Computed values

Q: What does r²SCAN+U give for Ag₂TiO₃ in Cmcm?
A: The mean atomic volume is 16.1 A^3/atom.
When Ag2TiO3 (C2/c) is measured, the volume is 13.18 Å³/atom (diffraction).